Computed values

Crystal & Space group & Case & Functional & Remark & Result & experiment \\
\hline
calcium molybdenum rhenium oxide (Ca$_2$MoRe$_2$O$_{12}$) & C2/c, #15 & - & r²SCAN & - & magnetic moment per atom 0.00 μ_B/atom & - \\
niobium molybdenum arsenide (NbMo$_4$As$_4$) & I4/m, #87 & - & r2SCAN+rVV10 & - & density ρ 8.38 g/cc; energy relative to competing phases 6 meV per atom; cohesive energy E$_c$ 5.20 eV atom⁻¹; DOS at E$_F$ 0.29 per eV per atom & - \\
Mn5Sc3Ti4O16 & Pm & - & r²SCAN & - & density ρ 4.36 g/cc; energy relative to competing phases 53 meV per atom; cohesive energy E$_c$ 6.23 eV atom⁻¹ & - \\
La8LuSc7SbAsSe12S8Br2 & P1 & (01-1) surface & r²SCAN & - & surface energy σ 0.66 J m⁻² & - \\
intermetallic CoRh$_3$ & P6$_3$/mmc, #194 & - & r²SCAN & - & magnetic moment per atom 0.96 μ_B/atom & - \\
sodium lithium tantalum telluride (NaLiTa$_4$Te$_3$) & Cmcm, #63 & - & r²SCAN & - & shear modulus G 18 GPa; Young's modulus (Y) 48 GPa & - \\
lithium magnesium aluminum telluride (LiMg$_{15}$Al$_2$Te$_{18}$) & P$\bar{1}$, #2 & Na-on-Mg substitution & r2SCAN, against HSE06's band edges & - & donor depth below E$_c$ 1.44 eV; acceptor charge transition level referenced to the VBM 1.49 eV; ionization energy of the deepest defect level, measured from the nearer band edge 1.44 eV & - \\
Sc$_{35}$GeN$_{32}$ & P4/mmm, #123 & - & r²SCAN & - & magnetic moment per atom 0.00 μ_B/atom & - \\
MnMoO4 & Cmcm & ion: H, by: interstitial, directions: 1 & r2SCAN (on a learned potential's structures, which DFT didn't relax again where its forces were small, with any size correction from that potential's own relaxations) & - & lowest energy barrier for long-range migration of interstitial H 0.12 eV & - \\
Ag(BF4)F2 & C2/m & - & r2SCAN+rVV10 & - & magnetic moment per atom 0.00 μ_B/atom & - \\
In$_7$Bi$_7$Ba$_{16}$KIO$_{48}$ & F$\bar{4}$3m, #216 & - & r2SCANh & - & density ρ 7.39 g/cc; energy relative to competing phases 35 meV per atom & - \\
lithium copper germanide (LiCu$_4$Ge) & F$\bar{4}$3m, #216 & - & PBEsol & - & volume per atom 12.9 Å^3/atom & - \\
Ba$_4$Sb$_2$Te & I$\bar{4}$2d, #122 & - & r2SCANh & - & volume per atom 41.6 Å^3/atom & - \\
magnesium nickel oxide (MgNi$_2$O$_4$) & P4$_1$22, #91 & - & r2SCAN+U & - & bulk modulus K 181 GPa & - \\
intermetallic NiZn$_2$ & P$\bar{6}$2m, #189 & - & r²SCAN & - & volume per atom 12.4 Å^3/atom & - \\
iron cobalt phosphide (FeCoP$_2$) & P2$_1$/m, #11 & - & r²SCAN & - & magnetic moment per atom 0.00 μ_B/atom & - \\
magnesium metagermanate ilmenite & - & - & a search for surface states (r2SCAN) & - & theoretical energy range of the band gap covered by surface states 0.26 eV; theoretical in-gap extent of occupied surface states above the bulk VBM 0.09 eV; theoretical energy depth to which empty surface states extend into the bandgap 0.17 eV & - \\
cubic lutetium sesquioxide & - & - & an estimate of Ce³⁺'s light (r2SCAN+U ΔSCF and a learned potential's force constants) & - & estimated Ce³⁺ Stokes shift 0.40 eV; estimated bandwidth of each component of the Ce³⁺ emission doublet at 300 K 274 meV & - \\
lithium barium bismuth telluride (LiBa$_4$BiTe$_3$) & Pmmn, #59 & - & HSE06 & - & theoretical lowest direct bandgap 1.63 eV; theoretical E$_g$^SOC 1.17 eV & - \\
Zn$_{16}$Cd$_{16}$OTe$_{31}$ & Cmm2, #35 & - & HSEsol & - & volume per atom 30.1 Å^3/atom & - \\
Ti3Al & P63/mmc & - & PBEsol & - & enthalpy of formation -0.28 eV atom⁻¹ & formation enthalpy -101.2 kJ/mol (from fcc Al and alpha-Ti) \\
Zn4Ga2TaSbN8 & Pm & - & r²SCAN & - & theoretical E$_{gap}$ 1.74 eV & - \\
NiNb2O6 & P42/mnm & - & r2SCAN+U+rVV10 & - & enthalpy of formation -2.60 eV atom⁻¹ & - \\
Sr$_3$Li$_2$GeTe$_2$ & P$\bar{3}$m1, #164 & neutral Te vacancy, Te-rich & r2SCAN+rVV10 & - & defect formation enthalpy ΔH$_f$ 4.55 eV & - \\
pyrite-type palladium diselenide & - & - & r²SCAN & - & volume per atom 20.2 Å^3/atom & PdSe2 (Pbca): volume 21.20 Å³/atom (diffraction) \\
MgGe$_2$SeCl$_4$ & P3m1, #156 & - & r²SCAN & - & enthalpy of formation -1.14 eV atom⁻¹ & - \\
rubidium beryllium phosphide (RbBeP) & P4/nmm, #129 & - & r2SCAN+rVV10 & - & volume per atom 21.1 Å^3/atom & - \\
Zr$_3$KO$_2$N$_2$ & P$\bar{3}$m1, #164 & - & r²SCAN & the magnetic order is undecided & largest atomic magnetic moment 0.14 Bohr magnetons; saturation magnetisation μ_0M_s 0.08 T; magnitude of the spin polarisation of the Fermi-level density of states 72 % & - \\
sodium strontium tantalum oxide (Na$_3$Sr$_2$TaO$_6$) & Fddd, #70 & (010)-oriented surface & r²SCAN & - & ionisation energy 4.18 eV & - \\
Ta$_2$CSeS & P321, #150 & - & optB88-vdW & - & volume per atom 17.3 Å^3/atom & - \\
perovskite calcium manganese oxide & Pnma, #62 & - & r2SCAN+U & - & density ρ 4.61 g/cc; energy relative to competing phases 12 meV per atom & - \\
zirconium cadmium boride (Zr$_3$Cd$_2$B$_4$) & P$\bar{3}$m1, #164 & - & r²SCAN & - & volume per atom 14.2 Å^3/atom & - \\